* Al2PAs (R3m), (11-20) surface, 7.9 Å film: HSEsol IP 6.05 eV
* PbCdSeTe (R3m), (11-20) surface, 4.3 Å film: PBEsol IP 5.07 eV
* WAsBr (P63mc), sheet, 1 layer: rev-vdW-DF2 (remark: doubtful) IP 6.08 eV
* rock-salt lead sulfide(110), slab thickness = 12.5 Å: r2SCAN IP 4.64 eV; vs experiment: PbS (Fm-3m): ionisation energy 5 eV (photoemission threshold)
* ScSbTe3, two-dimensional crystal: HSE06 (remark: doubtful) IP 4.74 eV
* WMoS3Se (Pm), sheet, 1 layer: PBE+D3(BJ) (remark: doubtful) IP 5.84 eV
* monoclinic zirconia(001) (P21/c, No. 14), slab thickness = 10.6 Å: PBE IP 7.11 eV
* tetragonal La2O2Te (lanthanum oxytelluride) (I4/mmm, No. 139), (101) surface plane, slab thickness = 11.8 Å: PBE IP 2.75 eV
* zinc-blende Sn0.5Ge0.5(110), H-terminated 8.6 Å slab: PBEsol IP 4.47 eV
* 2H-gallium arsenide(11-20), slab thickness = 8.0 Å: WC IP 5.17 eV; vs experiment: GaAs (phase not stated): ionisation energy 5.47 eV (photothreshold)
* trigonal Ge5C(11-20) (P3m1, No. 156), slab thickness = 7.5 Å: r2SCAN IP 4.70 eV
* diamond cubic Si (Fd-3m), (001) surface, 4.1 Å film, hydrogen-capped: PBEsol IP 5.58 eV
* InGa2N3 (Cmc21), (100) surface, 5.0 Å film: PBEsol IP 5.97 eV
* rutile TiO2 (P42/mnm), (001) surface, 5.9 Å film: LDA IP 7.14 eV; vs experiment: ionisation energy 7.36 eV (single crystal, (001) face, photoelectron spectroscopy)
* tetragonal B2AlN3(100) (I-4m2, No. 119), slab thickness = 8.2 Å: SCAN IP 5.67 eV
* orthorhombic GaAl2P2As(010) (Imm2, No. 44), slab thickness = 9.8 Å: r2SCAN IP 5.65 eV
* rhombohedral Na2TaNbO6(11-20) (R-3, No. 148), slab thickness = 11.1 Å: WC IP 6.20 eV
* trigonal Mg5ZnO6(10-10) (P31m, No. 157), slab thickness = 14.9 Å: PBE IP 5.54 eV
* trigonal GaAlNP(11-20) (P3m1, No. 156), slab thickness = 7.1 Å: LDA IP 5.58 eV
* InSb, (10-10) film, about 12 Å thick: HSEsol IP 4.97 eV
* MgZnO2 (R-3m), (10-10) surface, 3.5 Å film: PBE IP 5.50 eV
* InN (F-43m), (110) surface, 14.3 Å film: RPBE IP 5.01 eV
* GaTaC2 (R3m), (11-20) surface, 5.2 Å film: PBE0@PBE IP 4.64 eV
* Hg3ZnSe2Te2 (Cm), (010) surface, 4.4 Å film: PBEsol IP 5.25 eV